crystal  space group  case  functional  cell volume per atom [A^3/atom]  observed
LiCuAlGaSe4  Aem2, No. 39  -  DFT (PBEsol)  22  -
Sb2SSe2  P-3m1  -  r2SCAN+D3(BJ)  26  -
triclinic CuWO4  -  (001) biaxial strain, ε = +2.4%  r2SCAN meta-GGA  11  unstrained CuWO4 (P-1): volume = 11.10 Å³/atom (diffraction)
Sc3Pt4Zn2  C2/m, No. 12  -  HSE06 hybrid DFT  17  -
Fe3Sn2  R-3m, No. 166  (0001) biaxial strain, ε = +1.5%  MACE-MPA-0 (machine-learned potential)  17  -
CI3F3Si  C2/m  -  HSE06+D3  31  -
SrAg3Ga  I4mm, No. 107  -  DFT (PBEsol)  22  -
Ga7AlTeSe7  P3m1  at 4 GPa  rev-vdW-DF2  23  -